formula; symmetry; system; experimental value; functional; remark; result
ordered SnHf0.5Zr0.5O3; P4/mmm; -; -; HSE06@PBE; -; calculated lowest direct band-gap energy E_dir 2.747 eV
Ni4GeSi; P-6m2; -; -; PET-OMat-S (machine-learned potential); -; V/N 11.4 Å³/atom
TiGe2O6; C222; -; -; GGA-PBE; doubtful; harmonic mean of the directional hole effective masses 3.572 m0
wurtzite LiCl; -; -; LiCl (NaCl structure, Fm-3m): band gap 9.3 eV; HSE06@PBE; -; calculated electronic band gap 7.18 eV
Au2In3Sb; R3m; +1% biaxial strain in the (0001) plane; -; GGA-PBEsol; -; strain perpendicular to the (0001) plane -1.182 %
K2PbO3; Cmc2_1; -; K2PbO3 (P63/mcm): volume 15.87 Å³/atom (diffraction); GGA-PBE; -; V/N 19.3 Å³/atom
PtS2; P-3m1; -; -; GFN1-xTB (tight binding); -; lowest zone-center optical phonon frequency (negative if imaginary) -237.6 cm⁻¹
ordered SrHf0.5Ti0.5O3; Amm2; -; -; mBJ; -; electron effective mass 3.17 m0
Ge3C; P3m1; -; -; WC; -; electronic DOS in a window of about ±0.2 eV centered on the Fermi energy 0.152 states/eV per atom
GaAl3O6; R3; +3% uniaxial strain along [0001]; GaAl3O6 (alloy, R-3c): band gap 7.88 eV (film, XPS energy-loss onset); GW (G₀W₀@PBE); -; calculated electronic band gap 7.10 eV
Sr2TiNbO6; P4/mmm; -; -; r²SCAN; -; "D_calc 5.424 g/cm3; mean nearest-neighbor separation 2.135 angstrom; a 3.982 angstrom; cell length c 7.956 angstrom; mean Ti-site bond distance (CN = 6) 1.986 angstrom"
ordered Sc0.25In0.25Al0.5N; P2/m; under biaxial strain of +2% in the (001) plane; -; PET-OMat-S (machine-learned potential); -; V/N 10.7 Å³/atom